crystal, space group, system, method, result, expt.
Co, Fm-3m, -, MEAM (force field), volume 11.1 Å³ per atom, volume 11.13 Å³/atom (diffraction)
L10 TiRh, -, "ε_biax = -3% in the (110) plane, all other strains zero", LDA+SOC, density of states within about 0.2 eV of the Fermi level 1.206 states/eV per atom; mean Fermi velocity 3.698 10⁵ m/s, -
Li2LaCd, #225, -, MACE-MPA-0 (machine-learned potential), shear modulus (Hill average) 9.07 GPa; Young's modulus (Hill average) 24.04 GPa; elastic constant C11 35.60 GPa; elastic constant C12 16.51 GPa; elastic constant C44 8.77 GPa; Poisson's ratio (Hill average) 0.325, -
Al2SbAs, #115, P-4m2-type ordering, HSE06 hybrid DFT, calculated band gap 1.39 eV, -
cesium tin(IV) bromide (Cs2SnBr6), #225, in the Cs2SnCl6 lattice, SCAN, calculated band gap 1.41 eV, -
Ba10As5ClBr4, #166, -, GGA-PBEsol, formation energy -1.68 eV per atom, -
Cs2AlGaS4, #5, -2.4% (001) biaxial strain, r2SCAN meta-GGA, electron effective mass 0.41 electron masses, -
InGaAl2N4, #111, -, GGA-PBEsol, hole mass (harmonic mean over directions) 0.482 m_e, -